Calculated properties

DFT (PBEsol) run on Ba4SbICl4 in Cm, +1% uniaxial strain along [010] finished: cell volume per atom = 37.2 Å^3/atom
DFT (PBEsol) run on tetragonal KLiHgS2 in I-4m2 (remark: without LO-TO splitting) finished: top zone-centre optical mode = 321 cm-1
r2SCAN meta-GGA run on orthorhombic Cd3PbSe4 in Pmmm finished: ΔH_f = -0.64 eV atom⁻¹
r2SCAN meta-GGA run on C38-type MnAlGe finished: net magnetization = 0.78 μB per atom [observed: net moment = 0.567 μB/atom (extrapolated to 0 K, by magnetisation measurements, on a single crystal)]
DFT (PBEsol) run on rhombohedral KN3 in R-3m finished: hole effective mass (harmonic mean over directions) = 2.176 mₑ, G_VRH = 4.39 GPa, aggregate Young's modulus Y (VRH) = 12.21 GPa, second-order elastic constant C11 = 22.28 GPa, second-order elastic constant C12 = 10.64 GPa
r2SCAN meta-GGA run on orthorhombic RuGa2 in Fddd finished: lowest zone-center optical phonon frequency (negative if imaginary) = 78.61 cm-1
PET-OMat-S (machine-learned potential) run on MgCdZn2 in I-4m2 finished: lowest zone-center optical phonon frequency (negative if imaginary) = 72.82 cm-1
HSE06+D3 run on orthorhombic H5NCl2 in Imm2 finished: unit-cell edge length a = 5.469 Å, b-axis lattice constant = 5.942 Å, lattice constant c = 6.855 Å, calculated density = 1.341 g/cm^3, mean nearest-neighbor separation = 1.218 Å, d_min(H–first shell) = 1.027 Å
HSE06 hybrid DFT run on monoclinic Cu3Al2GaS6 in C2/m finished: cell volume per atom = 18.9 Å^3/atom
evGW@r2SCAN run on BaTe in Pm-3m finished: theoretical minimum direct energy gap = 2.388 eV
PET-OMat-S (machine-learned potential) run on cubic ordered Zr0.5Ti0.5Zn2 in F-43m, +0.75% biaxial strain in the (001) plane finished: strain energy per atom = 1.073 meV per atom, average of the two in-plane principal stresses (tension taken as positive) = 1.411 GPa
DFT (PBEsol) run on trigonal MgCdZnO3 in P3m1 finished: K_0 = 119 GPa
r2SCAN meta-GGA run on tetragonal Sr2HfS4 in I4/mmm, on the lattice of Ba2HfS4 finished: theoretical minimum direct energy gap = 1.419 eV
r2SCAN+SOC run on Sn4SSe3 in Pmmm finished: cell volume per atom = 26.4 Å^3/atom
DFT (PBEsol) run on monoclinic Ta6O in C2/m, at 20 GPa finished: DOS near E_F (about ±0.2 eV) = 0.493 states/eV per atom
HSE06 hybrid DFT run on InCuSb in F-43m, on the lattice of AgCuSb finished: theoretical energy band gap = 0.00 eV
DFT (PBEsol) run on tetragonal Cu4ZrTe4 in I-42m finished: ΔH_f = -0.28 eV atom⁻¹
PET-MAD-S 1.6 (machine-learned potential) run on tetragonal ordered In0.5Ga0.5Bi in I-42d finished: lowest zone-center optical phonon frequency (negative if imaginary) = 35.44 cm-1
PBEsol+D3(BJ)-ATM run on CaSnF6 in Fm-3m finished: ΔH_f = -3.08 eV atom⁻¹
r2SCAN meta-GGA run on tetragonal ZrSc7Sn4 in I-42m finished: ΔH_f = -0.66 eV atom⁻¹
DFT (PBEsol) run on rhombohedral KLaS2 in R-3m finished: total (electronic + ionic) dielectric constant = 12.6
DFT-LDA run on orthorhombic CdHg2S2Se in Cmc2_1 (remark: doubtful: it includes the strain energy of another functional's geometry) finished: ΔH_f = -0.33 eV atom⁻¹
DFT-LDA run on In2SbGaAlAs5 in Cm finished: ΔH_f = -0.12 eV atom⁻¹
SevenNet-0 (machine-learned potential) run on orthorhombic ZrNbMo in Imma (remark: without LO-TO splitting) finished: top zone-centre optical mode = 220 cm-1